Simulation summary

Task: estimate the DFT-PBEsol result for Sr2PtP in Amm2, no. 38.
Answer: volume 25.6 Å³/atom

Task: estimate the rigid-ion Morse (force field) result for perovskite GdScO3 ([100] axis strained uniaxially by +1%).
Answer: volume 12.7 Å³/atom
In the lab, unstrained GdScO3 (Pnma) shows a volume of 12.47 Å³/atom (diffraction).

Task: estimate the r2SCAN+rVV10 result for Ag3Sn in P6_3/mmc, no. 194.
Answer: volume 18.5 Å³/atom
Experimentally, Ag3Sn (Pmmn) has a volume of 18.49 Å³/atom (diffraction).

Q: What does HISS+SOC give for Pd2CuSn2 in P-3m1?
A: The volume is 18.3 Å³/atom.

Task: estimate the r2SCAN-L result for AuIrS2 in R-3m, no. 166 ([0001] axis strained uniaxially by +1%).
Answer: volume 19.6 Å³/atom

Task: estimate the DFT (LDA) result for marshite (CuI) (at p = 1 GPa).
Answer: volume 24.9 Å³/atom
In experiments on CuI (F-43m) at ambient pressure, the volume is 27.74 Å³/atom (diffraction).

Q: What does SG4 give for Zr6Ag3Al2In in Cmmm?
A: The volume is 19.3 Å³/atom.

Q: What does MACE-MPA-0 (machine-learned potential) give for ScHfRuPt in F-43m, no. 216?
A: The volume is 17.3 Å³/atom.

Task: estimate the DFT (LDA) result for C49 HfSi2 in Cmcm, no. 63.
Answer: volume 15.6 Å³/atom
Experimentally, HfSi2 (Cmcm) has a volume of 16.23 Å³/atom (diffraction).

Task: estimate the WC result for CaIr2SiGe in I4mm, no. 107 (biaxial ε∥ = +2%, (100) plane).
Answer: volume 17.6 Å³/atom

Task: estimate the DFT-r2SCAN result for Sr2AsCl in R-3m, no. 166.
Answer: volume 31.3 Å³/atom

Task: estimate the DFT-r2SCAN result for CuNbO3 in C2/m, no. 12 (biaxial ε∥ = +1.6%, (001) plane).
Answer: volume 14.1 Å³/atom
As measured, unstrained CuNbO3 (C2/m) has a volume of 13.54 Å³/atom (diffraction).